Calculated properties

We ran vdW-DF3-opt1 on Al₂Ga₂P₂BiSb [Pmm2] and found that its formation energy is -0.2 eV per atom.

When NaInF₂Cl₂ [P4/mmm] is calculated with hybrid DFT (HSE06), the formation energy is -2.0 eV per atom.

When Ga2Al2PAs3 [Amm2] (on the lattice of Ga2Al2PSb3) is calculated with DFT (r2SCAN), the ⟨dNN⟩ is 2.568 Å and the average distance from the As site to its 4 nearest neighbors is 2.605 Å.

When Ba₃SnO₄ [I4/mmm] is calculated with HISS (remark: without LO-TO splitting), the top zone-centre optical mode is 543 1/cm.

When Cd₂STe [Pmn2₁] (under 0.5 GPa) is calculated with Stillinger-Weber (force field), the atomic volume is 29 Å³/atom.

We ran MS-B86bl on HfAu [P4/nmm] and found that its atomic volume is 19 Å³/atom.

We ran PET-OMAD-S (machine-learned potential) on BaGa₃Al [I4mm] and found that its VRH shear modulus G is 27.66 GPa, its Hill-averaged Young's modulus is 70.11 GPa, its C11 is 72.74 GPa, its C12 is 35.37 GPa, its C13 is 37.97 GPa and its C33 is 85.49 GPa.

When tetragonal lanthanum orthoniobate is calculated with DFT (PBEsol), the softest optical mode frequency at q = 0 (negative if unstable) is 78.83 1/cm, the one-third of the trace of the high-frequency dielectric tensor is 4.768, the n_avg (long-wavelength limit, mean over directions) is 2.184 and the birefringence (ne − no) is -0.050. Experiment gives LaNbO4 (C2/c) a refractive index of 2.105 (at 589 nm, middle principal value).

We ran r²SCAN+D3(BJ) on Mg5S4Te [I-4m2] and found that its hole conductivity effective mass (directional harmonic mean) is 0.626 m_e.

We ran evGW0@r²SCAN on BaCdS₂ [R3̄m] and found that its calculated direct gap Eg,dir is 4.602 eV.

We ran DFT (PBEsol) on NaPN₂ [Fd3̄m] and found that its softest optical mode frequency at q = 0 (negative if unstable) is -406.9 1/cm.

We ran hybrid DFT (HSE06) on Ca₂PdO₄ [Cmmm] and found that its Γ-point frequency of the computational cell's topmost phonon branch is 556.8 1/cm.

We ran PET-MAD-S 1.6+D3(BJ) (machine-learned potential) on Ba₂SeF₂ [I4/mmm] and found that its VRH shear modulus G is 23.79 GPa, its Hill-averaged Young's modulus is 61.15 GPa, its C11 is 100.0 GPa, its C12 is 13.95 GPa, its C13 is 26.65 GPa and its C33 is 92.05 GPa.

We ran hybrid DFT (HSE06) on GdCuO₂ [P6₃/mmc] (under 3 GPa) and found that its largest on-site spin moment is 6.930 μ_B.

When Ba₄ZnAu [P4/mmm] is calculated with r²SCAN+D4+SOC, the calculated bandgap energy is 0.0 eV.

We ran DFT (PBEsol) on GaAl₄P₅ [I4̄m2] and found that its calculated direct gap Eg,dir is 1.547 eV.

We ran PET-OMat-S (machine-learned potential) on Sc₂Au₃Zn [P3̄m1] and found that its formation energy is -0.7 eV per atom.

We ran DFT (LDA) on Na₂CaHfTe₄ [P2/m] (under 8 GPa) and found that its calculated bandgap energy is 0.0 eV.

When MgZnO2 [I41/amd] is calculated with DFT (r2SCAN), the atomic volume is 10 Å³/atom.

When Cu2VTe2S2 [Cmm2] is calculated with r²SCAN+D3(BJ), the crystal density is 4.996 g/cc, the ⟨dNN⟩ is 2.290 Å, the lattice constant a is 7.248 Å, the unit-cell edge length b is 8.189 Å, the lattice constant c is 5.570 Å and the mean separation ⟨d⟩ between sulfur and its 3 closest neighbors is 2.223 Å.

We ran hybrid DFT (HSE06) on CaZn2P2 [P-3m1] (+3% uniaxial strain along [11-20]) and found that its calculated bandgap energy is 1.2 eV.

We ran N12 on Hf₂Ga [I4/mmm] and found that its atomic volume is 19 Å³/atom. In the lab, Hf2Ga (I4/mcm) shows a volume of 19.74 Å³/atom (diffraction).

When SrAl₂As₂ [P6₃/mmc] is calculated with TASK, the hole conductivity effective mass (directional harmonic mean) is 0.238 m_e.

When Sr₂N₂Cl [C2/c] ((001) plane strained biaxially by -3%) is calculated with DFT (PBEsol) (remark: without LO-TO splitting), the top zone-centre optical mode is 1309 1/cm.

When Hg₂Zn₃S₃Se₂ [R3m] is calculated with Stillinger-Weber (force field), the softest optical mode frequency at q = 0 (negative if unstable) is 32.17 1/cm.

We ran DFT (r2SCAN) on AgAl [Pmma] and found that its bulk modulus B is 103 GPa.

When rubidium hexafluorotungstate(V) (RbWF₆) [R3̄] (in the RbCrF₆ lattice) is calculated with hybrid DFT (HSE06) (remark: doubtful: the cells may be in different spin or electronic states, so their differences needn't come from the stated change), the calculated bandgap energy is 0.0 eV.

We ran DFT (r2SCAN) on cadmium germanium nitride (CdGeN₂) [I4̄2d] ((001) plane strained biaxially by +1.6%) and found that its lattice strain perpendicular to the (001) planes is -2.408 %.

When BeCd₂Te₃ [P3m1] is calculated with DFT (r2SCAN), the atomic volume is 31 Å³/atom.

When RbK2ReO4 [I-4] (at 5 GPa) is calculated with DFT (r2SCAN), the lattice constant a is 6.203 Å, the lattice constant c is 7.108 Å, the crystal density is 5.026 g/cc, the ⟨dNN⟩ is 2.129 Å, the shortest K–neighbor distance in the first coordination shell is 2.609 Å and the maximum distance from K to its first-shell neighbors is 2.618 Å.

When Nb₂Si [P6̄2m] is calculated with DFT (LDA) (remark: doubtful: it includes the strain energy of another functional's geometry), the formation energy is -0.5 eV per atom.

When Cs2PbF6 [P-3m1] is calculated with hybrid DFT (HSE06), the formation energy is -2.5 eV per atom.